formula, space group, system, functional, remark, result, experiment
Ga2AlN2Sb, Imm2, same cell size and shape as Ga2AlN2As, rMS-RPBEl, -, calculated band gap 0.00 eV, -
Ni7Pd2, P-31m, -, LDA, -, calculated band gap 0.00 eV, -
Sr2Fe2O5, Pbcm, -, PBEsol, -, density of states within about 0.4 eV of the Fermi level 0.443 states/eV per atom; spin polarisation near the Fermi level -36.81 %; largest spin moment on one atom 3.332 μB, "Sr2Fe2O5 (Pnma): ordered moment = 4.5 μB (for Fe, 77 K)"
In2O3, Cmcm, -, r2SCAN, -, density 7.730 g/cm³; mean distance to the nearest neighbour 2.171 Å; lattice constant a 3.089 Å; lattice constant b 10.26 Å; lattice constant c 7.530 Å; mean distance from the In site to its 6 nearest neighbours 2.226 Å, "In2O3 (cubic, Ia-3): density = 7.18 g/cm³ (298 K)"
Cu2CoSnS4, Fmm2, -, WC, -, magnetic moment 0.00 μB per atom, -
rock-salt NbN, -, -, MS-B86bl, -, volume 10.7 Å³ per atom, volume = 10.50 Å³/atom (diffraction)
Sc2BiSbTe6, Cm, -, LDA, doubtful: it includes the strain energy of another functional's geometry, formation energy -0.67 eV per atom, -
Pb2CdSnTe4, Cccm, uniaxially strained by -1.6% along [100], r2SCAN, -, "density of states within about 0.4 eV of the Fermi level 0.072 states/eV per atom; energy relative to the unstrained cell 1.436 meV/atom; uniaxial stress, positive in tension -0.855 GPa", -
Ru2CoAl4, P4/mmm, -, r2SCAN, -, formation energy -0.56 eV per atom, -
ZrPtSnSe6, P3m1, -, MGGAC, -, calculated band gap 0.29 eV, -
SrSnS2, Amm2, -, PBEsol, -, volume 24.0 Å³ per atom, -
In2GeTe, I-42d, -, PET-OMat-S (machine-learned potential), without LO-TO splitting, highest zone-center phonon 225 cm⁻¹, -